First-principles data

* B3 aluminum phosphide, biaxially strained by -0.5% in the (110) plane: GGA-PBEsol average volume per atom 20.3 Å3/atom
* PbZn$_4$S$_5$ in R3m, rhombohedral: GGA-PBEsol average volume per atom 21.5 Å3/atom
* 8H-zinc sulfide: PET-OMat-S (machine-learned potential) average volume per atom 20.2 Å3/atom; vs experiment: volume 19.71 Å³/atom (8-layer polytype, diffraction)
* gallium oxide in R-3, rhombohedral: GFN1-xTB (tight binding) average volume per atom 10.8 Å3/atom; vs experiment: Ga2O3 (C2/m): volume 10.44 Å³/atom (273 K, diffraction)
* FeB-type titanium monosilicide in Pnma, orthorhombic: LDA average volume per atom 14.2 Å3/atom
* Ba$_3$Ti$_3$O$_8$ in C2/m, monoclinic, uniaxial strain ε = -2% along [100]: GGA-PBE average volume per atom 14.2 Å3/atom
* WGeSi in Cmcm, orthorhombic, uniaxial strain ε = -0.8% along [100]: SCAN average volume per atom 14.0 Å3/atom
* Ba$_2$TiMnO$_6$ in P4/mmm, tetragonal: GGA-PBEsol (remark: not the ground state) average volume per atom 12.2 Å3/atom